Simulation summary

Ni3AgCu2Al8 (space group Pm); EAM (force field) (remark: doubtful: it relaxed to a cell whose proportions differ from the given one's by over 8%); K0: 100 GPa
trigonal CdZn2S2Te (11-20) surface (space group No. 156), 10.2 Å slab; HSE06; mean nearest-neighbour distance: 2.399 Å; slab thickness between the outermost nuclei: 9.056 Å; min. internuclear distance: 2.272 Å
InGa3AsSb3 (space group R3m), (11-20) surface, 10.8 Å film; r2SCAN; electron affinity: 4.06 eV
CuInGa4Se8 (space group P-42m), As substituting for Se (next to 1 Cu and 2 Ga), 1 in 16; r2SCAN; unit cell dimension a: 5.473 Å; length of lattice vector c: 11.54 Å; mean dopant–neighbour distance over the 3 closest atoms: 2.384 Å; relative change in volume per atom: 0.011 %
hexagonal YNiIn (10-10) surface (space group No. 189), 6.4 Å slab; WC (remark: doubtful: it includes the strain energy of another functional's geometry); γ_surf: 1.67 J/m^2
K2NaInBr4 (space group P2/m), Pb substituting for Na, 1 in 4; LDA; total spin moment ms of the cell: 1 μB; largest local spin magnetic moment μ_spin: 0.285 μB
rhombohedral Sc4Rh2NiGa (10-10) surface (space group No. 166), 5.2 Å slab; r2SCAN; γ_surf: 1.62 J/m^2
rhombohedral Ag4Cu3 (space group No. 166), neutral Ag on the Cu site (next to 12 Cu), 28-atom simulation cell, Ag-rich chemical potentials; r2SCAN+SOC (remark: doubtful: it includes the strain energy of another functional's geometry); defect formation energy: 0.22 eV
orthorhombic Si2Te (space group No. 63), sheet, 1L; HSE06 (remark: doubtful); calculated minimum direct band gap: 0.288 eV
pseudo-scheelite CsO4I; PET-OMat-S (machine-learned potential); cell volume per atom: 23.1 Å³ per atom; vs experiment: volume 21.20 Å³/atom (diffraction)
orthorhombic ordered W0.6Mo0.4 (010) surface (space group No. 69), 4.5 Å slab; r2SCAN; mean nearest-neighbour distance: 2.587 Å; slab thickness between the outermost nuclei: 2.083 Å; min. internuclear distance: 2.560 Å
orthorhombic In2Sn5 (space group No. 71); LDA; density of states N(E) averaged over approximately EF ± 0.2 eV: 0.502 states/eV per atom
Ga3N2P (space group P31m); HSE06; calculated largest energy gap near the Fermi level: 1.141 eV; calculated highest occupied to lowest unoccupied eigenvalue gap: 1.141 eV
tetragonal Mn2PtGe (space group No. 123), Si on the Ge site, substituted fraction x = 1/8; r2SCAN; density of states N(E) averaged over approximately EF ± 0.4 eV: 0.527 states/eV per atom; spin polarisation in the vicinity of the Fermi level: -0.21 %; total spin moment ms of the cell: 63.06 μB; largest local spin magnetic moment μ_spin: 3.992 μB
cubic AgVO3 (space group No. 204); PET-MAD-S 1.6 (machine-learned potential); cell volume per atom: 10.3 Å³ per atom; vs experiment: AgVO3 (C2/c): volume 14.08 Å³/atom (diffraction)
CaMgPt2Al, (100) film, thickness of about 10 Å, with substitution of the outermost Al by In; HSE06 (remark: doubtful); density of states N(E) averaged over approximately EF ± 0.2 eV: 0.345 states/eV per atom
tetragonal La2Ga2Sn (space group No. 127), Al on the Sn site, substituted fraction x = 1/6; HSE06; ΔE_sub: 0.60 eV
CsRbAuP (space group Ama2), (010) surface, 19.0 Å film; HISS (remark: doubtful: the gap is so narrow that the bands may be crossed or inverted); calculated energy band gap: 0.06 eV
orthorhombic Sr2AgGa (010) surface (space group No. 38), 9.1 Å slab; r2SCAN; γ_surf: 0.63 J/m^2
γ′-Ni3Al (space group Pm-3m), Ge substituting for Ni, 1 in 24; SevenNet-0 (machine-learned potential); ΔE_sub: -0.42 eV
hexagonal Ca6NiAs2 (space group No. 189), neutral Ca vacancy (11-fold site), 27-atom supercell, referenced to the pure elements; r2SCAN; defect formation energy: 0.82 eV
SrGe2I6, neutral I vacancy (next to 3 Ge) in a sheet, 27-atom supercell, referenced to the pure elements; HSE06 (remark: doubtful: it includes the strain energy of another functional's geometry); defect formation energy: 2.37 eV
BaH4O2Br2 (space group C2/c), neutral H vacancy (site 2 of 2), 36-atom cell, from the pure elements; HSE06; defect formation energy: 2.77 eV
cubic TbRh3B (space group No. 221); PBEsol; unit cell dimension a: 4.146 Å; vs experiment: a = 4.175 Å (diffraction)
M'-YTaO4, In on the Ta site, substituted fraction x = 1/4; r2SCAN; total spin moment ms of the cell: 2 μB
hexagonal WMoIr3Co3 (space group No. 187), neutral Ir vacancy, 24-atom simulation cell; optB88-vdW; density of states N(E) averaged over approximately EF ± 0.4 eV: 0.844 states/eV per atom; spin polarisation in the vicinity of the Fermi level: 0.16 %; largest local spin magnetic moment μ_spin: 0.625 μB
monoclinic FrRbCu2Te2 (space group No. 8), Ag on the Cu site (site 1 of 2), substituted fraction x = 1/12; HSE06; calculated largest energy gap near the Fermi level: 1.205 eV; calculated highest occupied to lowest unoccupied eigenvalue gap: 1.205 eV
TeI4 (space group P-1), S substituting for I (1-fold site), 1 in 24; r2SCAN+D3(BJ) (remark: doubtful: it includes the strain energy of another functional's geometry); ΔE_sub: 1.73 eV
ScBiS3 (space group P21/m), Sb substituting for S (next to 3 Bi), 1 in 24; PBEsol; total spin moment ms of the cell: 1 μB; largest local spin magnetic moment μ_spin: 0.336 μB
Pb2TaRuO6 (space group R-3), (11-20) surface, 11.3 Å film; r2SCAN+rVV10; electron affinity: 4.53 eV
hexagonal PdSn (11-20) surface (space group No. 194), 4.1 Å slab; HSE06 (remark: doubtful: it includes the strain energy of another functional's geometry); γ_surf: 0.99 J/m^2
Ga23GeSe12S12 (space group P31m); r2SCAN+D3(BJ); unit cell dimension a: 6.372 Å; length of lattice vector c: 31.60 Å